Computed values

At the LDA level, a (100) film of NaZnSb (about 9 Å thick, with Mg for the outermost Zn) shows an electron affinity (EA) of 3.40 eV.
At the PBEsol level, Y2ScGaN4 (R-3m) shows a formation energy of -1.44 eV atom⁻¹.
According to mBJ, cubic BaCl2 (Fm-3m) has a calculated largest eigenvalue gap in the neighborhood of the Fermi level of 7.298 eV and a calculated energy gap between occupied and unoccupied states of 7.298 eV.
At the HSE06 level, the (11-20) surface of LiCuClBr (P3m1) (5.8 Å film) shows a calculated lowest direct band-gap energy E_dir of 4.305 eV.
At the PBE+D4 level, the (11-20) surface of Al5P2As3 (R3m) (8.0 Å film) shows an electron affinity (EA) of 4.17 eV.
At the HSE06@PBE level, epsilon-GaSe shows a calculated energy band gap of 1.52 eV. When it is measured, the band gap is 2.0 eV (300 K).
According to optB86b-vdW, the (11-20) surface of AlZr (P-6m2) (6.1 Å film) (remark: doubtful: it includes the strain energy of another functional's geometry) has an E_surf of 1.50 J/m².
At the PBEsol level, the (11-20) surface of TaWN2 (P3m1) (4.5 Å film) shows an E_vac − EF of 3.54 eV.
At the MACE-MPA-0 (machine-learned potential) level, a Te-on-Sb substitution (Te_Sb) (next to 1 Ga and 3 In) in Ga2InAsSb2 (P3m1) (1 in 8) shows a substitution energy E_sub of -0.42 eV.
According to PBE0@PBE, the (11-20) surface of InAl2Sb3 (P3m1) (9.0 Å film) has an electron affinity (EA) of 3.43 eV.
At the PBEsol level, ordered AgBiSe0.5S1.5 (R-3m) (remark: doubtful: the cell and its end members may not have kept one structure) shows a formation energy referenced to the R-3m phases of AgBiSe2 and AgBiS2 of 8.406 meV/atom.
According to r2SCAN, the (001) surface of AlAs (Pa-3) (10.4 Å film) has an E_surf of 0.63 J/m².
According to PBE, ordered Cs1.5Rb0.5PdBiAs (Amm2) has a crystallographic density Dx of 5.398 g/cm^3, an average nearest-neighbor distance ⟨dNN⟩ of 3.018 Å, an a-axis lattice constant of 6.656 Å, a lattice parameter b of 7.314 Å, a unit-cell edge length c of 15.98 Å and an average distance between Cs and its 2 nearest neighbours of 3.705 Å.
At the r2SCAN level, a Bi-on-Sn substitution (Bi_Sn) (next to 2 S and 4 Se) in a sheet of Sn2GeSSe5 (1 in 6) shows an a-axis lattice constant of 3.758 Å, a lattice parameter b of 19.52 Å, a thickness between the outermost atoms of 3.310 Å, a mean dopant-site bond length (CN = 6) of 2.798 Å and a change in the in-plane area per atom of 1.134 %.
According to SevenNet-l3i5 (machine-learned potential), spinel MgGa2O4 (Fd-3m) has a V/N of 10.8 Å³/atom.
According to HSE06, a neutral Si-on-Sn antisite in SnGeSi14 (P-4m2) (64-atom cell) has a calculated largest eigenvalue gap in the neighborhood of the Fermi level of 0.985 eV and a calculated energy gap between occupied and unoccupied states of 0.985 eV.